Calculated properties

cubic rubidium selenide, at 1 GPa by DFT (PBEsol) -> Poisson's ratio (Voigt–Reuss–Hill average) 0.342, polycrystalline longitudinal sound velocity 2.887 km/s, polycrystalline shear wave velocity 1.416 km/s, Debye temperature Θ$_D$ from the average sound velocity 139.0 K
Nb$_3$Ir (Pm$\bar{3}$n, No. 223) by DFT (PBEsol) -> Poisson's ratio (Voigt–Reuss–Hill average) 0.304, polycrystalline longitudinal sound velocity 5.739 km/s, polycrystalline shear wave velocity 3.048 km/s, Debye temperature Θ$_D$ from the average sound velocity 397.1 K; vs observed: Debye temperature = 409 K (polycrystal, calorimetric, low-temperature specific heat)
L12 TaIr$_3$ by DFT (PBEsol) -> Poisson's ratio (Voigt–Reuss–Hill average) 0.235, polycrystalline longitudinal sound velocity 5.579 km/s, polycrystalline shear wave velocity 3.284 km/s, Debye temperature Θ$_D$ from the average sound velocity 442.7 K
cubic boron arsenide by DFT-LDA -> Poisson's ratio (Voigt–Reuss–Hill average) 0.154, polycrystalline longitudinal sound velocity 7.795 km/s, polycrystalline shear wave velocity 4.984 km/s, Debye temperature Θ$_D$ from the average sound velocity 686.7 K; vs observed: Poisson's ratio = 0.22 (cubic), Debye temperature = 800 K (zincblende)